{"formula": "CdZn", "sg": "P-6m2", "case": "(11-20) surface, 5.8 Å film", "xc": "PW91", "electronic DOS in a window of about ±0.2 eV centered on the Fermi energy [states/eV per atom]": 0.452}
{"formula": "W2TiCN2(11-20) surface", "sg": "P-6m2, no. 187", "case": "slab thickness = 4.3 Å", "xc": "DFT (PBEsol)", "electronic DOS in a window of about ±0.2 eV centered on the Fermi energy [states/eV per atom]": 0.766}
{"formula": "indium bismuthide (InBi)", "sg": "P4/nmm, no. 129", "case": "(100) face, slab thickness = 9.9 Å", "xc": "PW91", "remark": "doubtful", "electronic DOS in a window of about ±0.2 eV centered on the Fermi energy [states/eV per atom]": 0.379}
{"formula": "zirconium tantalum carbide ZrTa2C3", "sg": "Pmmn, no. 59", "case": "(010) face, slab thickness = 9.1 Å", "xc": "rev-vdW-DF2", "electronic DOS in a window of about ±0.2 eV centered on the Fermi energy [states/eV per atom]": 0.220}
{"formula": "calcium manganese silicide CaMnSi", "sg": "P4/nmm, no. 129", "case": "(100) face, slab thickness = 3.9 Å", "xc": "DFT (PBE)", "electronic DOS in a window of about ±0.2 eV centered on the Fermi energy [states/eV per atom]": 0.865, "electron spin polarization in an energy window around EF [%]": -13.92, "largest atomic spin magnetic moment [μ_B]": 3.490}
{"formula": "C40 niobium disilicide(0001) surface", "sg": "P6_422, no. 181", "case": "slab thickness = 17.5 Å", "xc": "DFT-LDA", "electronic DOS in a window of about ±0.2 eV centered on the Fermi energy [states/eV per atom]": 0.606}
{"formula": "hafnium titanium nitride HfTiN2", "sg": "C2/m, no. 12", "case": "(010) face, slab thickness = 6.1 Å", "xc": "r2SCAN meta-GGA", "electronic DOS in a window of about ±0.2 eV centered on the Fermi energy [states/eV per atom]": 0.430}
{"formula": "niobium phosphide (NbP)", "sg": "P-6m2, no. 187", "case": "(11-20) face, slab thickness = 11.6 Å", "xc": "DFT (PBEsol)", "electronic DOS in a window of about ±0.2 eV centered on the Fermi energy [states/eV per atom]": 0.525}
{"formula": "manganese (Mn)", "sg": "Fm-3m, no. 225", "xc": "DFT (PBE)", "remark": "doubtful", "electronic DOS in a window of about ±0.2 eV centered on the Fermi energy [states/eV per atom]": 1.485, "⟨vF⟩ [10⁵ m/s]": 3.981}
{"formula": "WMo2", "sg": "Fmmm", "case": "(010) surface, 6.7 Å film", "xc": "DFT (PBE)", "electronic DOS in a window of about ±0.2 eV centered on the Fermi energy [states/eV per atom]": 0.938}
{"formula": "AuAg intermetallic", "sg": "Pmmn, no. 59", "case": "(010) face, slab thickness = 8.1 Å", "xc": "revPBE", "remark": "doubtful", "electronic DOS in a window of about ±0.2 eV centered on the Fermi energy [states/eV per atom]": 0.317}
{"formula": "Mo2Re intermetallic", "sg": "Fmmm, no. 69", "case": "(001) face, slab thickness = 6.6 Å", "xc": "DFT (PBEsol)", "electronic DOS in a window of about ±0.2 eV centered on the Fermi energy [states/eV per atom]": 1.206}
{"formula": "cubic chromium nitride", "xc": "RPBE", "remark": "not the ground state", "electronic DOS in a window of about ±0.2 eV centered on the Fermi energy [states/eV per atom]": 1.142, "⟨vF⟩ [10⁵ m/s]": 2.280, "electron spin polarization in an energy window around EF [%]": 70.63, "largest atomic spin magnetic moment [μ_B]": 2.312, "expt.": "ordered moment = 2.4 μB (for Cr, in the orthorhombic phase below the Néel point, by neutron diffraction)"}
{"formula": "GaLi2PTe(110) surface", "sg": "P4/mmm, no. 123", "case": "slab thickness = 5.1 Å", "xc": "r2SCAN meta-GGA", "electronic DOS in a window of about ±0.2 eV centered on the Fermi energy [states/eV per atom]": 0.511}
{"formula": "titanium molybdenum carbide TiMoC", "sg": "P3m1, no. 156", "case": "(11-20) face, slab thickness = 7.5 Å", "xc": "DFT (PBEsol)", "electronic DOS in a window of about ±0.2 eV centered on the Fermi energy [states/eV per atom]": 0.762}
{"formula": "TiNbC2", "sg": "R-3m", "case": "(10-10) surface, 4.5 Å film", "xc": "DFT (PBEsol)", "electronic DOS in a window of about ±0.2 eV centered on the Fermi energy [states/eV per atom]": 0.708}